Computed values

Q: What does PBEsol+DMFT give for MnFe2SiGe in P2/m, #10?
A: The largest lasting moment of a d shell in the paramagnet is 3.049 μB and the largest instantaneous moment of a d shell is 3.314 μB.

Q: What does GGA-PBEsol give for TaPt3 in Pmmn (on the lattice of TaAu3)?
A: The bulk modulus is 167 GPa.

Task: estimate the GGA-PBEsol result for monoclinic BiMnO3 in C2/c, #15 (AFM, alternating (100) planes).
Answer: magnetic moment 0.20 μB/atom
In the lab, BiMnO3 (C2/c) shows a net moment of 0.78 μB/atom (at 5 K).

Q: What does TASK give for SnO in Pmn21 (+5.4% shear strain between [001] and [010])?
A: The computed band gap is 2.38 eV.
Experimentally, unstrained SnO (P4/nmm) has a band gap of 0.7 eV.

Q: What does optPBE-vdW give for Fe4CoNi15 in P4/mmm, #123?
A: The magnetic moment is 1.10 μB/atom.

Task: estimate the r²SCAN result for Cu7PtAu in Imm2, #44 ((100) plane strained biaxially by +2.4%, remaining dimensions unchanged).
Answer: density of states within about 0.2 eV of the Fermi level 0.319 states/eV per atom, energy relative to the unstrained cell 15.01 meV/atom and mean in-plane stress, positive in tension 7.820 GPa

Task: estimate the mBJ result for Cs2AlGaC4O12 in P-1, #2 (uniaxial [100] strain of +2%, laterally clamped).
Answer: onset of strong absorption (10 per μm) 7.284 eV, reflectance at 589 nm 4.615 %, refractive index at 589 nm 1.547, extinction coefficient at 589 nm 0.000, refractive index at 193 nm 1.746 and extinction coefficient at 193 nm 0.004

Q: What does rVV10 give for C7H6ClNO4S in P-1 (-1% uniaxial strain along [001])?
A: The lattice constant c is 8.547 Å, the mean distance to the nearest neighbour is 1.248 Å, the shortest distance from H to its first shell of neighbours is 1.088 Å and the longest distance from H to its first shell of neighbours is 1.099 Å.
Experiment gives C7H6ClNO4S (P-1) a = 6.975, b = 8.231, c = 8.789 Å (298 K, on the paper's own axes).

Task: estimate the r²SCAN result for MgZnBiSbN4 in Pc, #7 (-1% biaxial strain parallel to (001)).
Answer: longest distance from Sb to its first shell of neighbours 2.031 Å and strain normal to the (001) plane 1.583 %

Q: What does HSE give for LaSb2O4Cl in P4/mmm, #123?
A: The computed smallest direct gap is 2.410 eV.

Task: estimate the HSE result for MgZnPb4Sn2Se4S4 in Pm, #6 (external pressure of 2 GPa).
Answer: computed band gap 0.49 eV

Task: estimate the DFT-LDA result for Hf4GaS8 in F-43m, #216.
Answer: density of states within about 0.4 eV of the Fermi level 0.398 states/eV per atom